Computed values

ordered Na0.5Li0.5S in P-6m2, no. 187
functional: PBE+D4
conduction-band effective mass: 0.49 m₀

Ga2AlAsSb2 in P3m1
functional: GGA-PBE
remark: doubtful: the gap is so narrow that the bands may be inverted
hole conductivity effective mass (directional harmonic mean): 0.083 m₀

2H-PbI2 in P-3m1
functional: LDA
calculated minimum vertical band gap: 1.890 eV
lab value: band gap 2.57 eV (hexagonal)

TaNbCN in Cm, no. 8
functional: GGA-PBEsol
E_f: -0.95 eV/atom

SrEu in Cmmm, no. 65
functional: WC
density of states within about 0.4 eV of the Fermi energy: 2.172 states/eV per atom
highest spin magnetic moment among all atomic sites: 6.926 μ_B

In4SbAs3 in P3m1
functional: TPSS
volume per atom: 30.9 Å3/atom

AlB5N3As3 in Cm, no. 8
functional: GGA-PBEsol
E_f: -0.18 eV/atom

CdZn2Se3 in P63mc, no. 186
functional: GGA-PBEsol
remark: doubtful: it includes the strain energy of another functional's geometry
energy measured from that of the P3m1 ordering with an unlike-pair fraction of 33%: 0.036 meV/atom

Ti2CrN3 in C2/m, no. 12, under +1.5% shear between [010] and [001]
functional: GGA-PBEsol
nearest-neighbor distance averaged over all atoms: 2.052 Å
distance from titanium to the closest atom in its first coordination shell: 2.047 Å
longest center-to-vertex distance in the Ti coordination polyhedron: 2.114 Å

antifluorite K2O
functional: GGA-PBE
volume per atom: 22.6 Å3/atom
lab value: volume 22.22 Å³/atom (diffraction)

GeBi4Te7 in P-3m1, no. 164, pressure: 3 GPa
functional: AM05
hole conductivity effective mass (directional harmonic mean): 0.043 m₀

KRbSn2O3 in R-3m
functional: PBE+D3(BJ)
volume per atom: 22.9 Å3/atom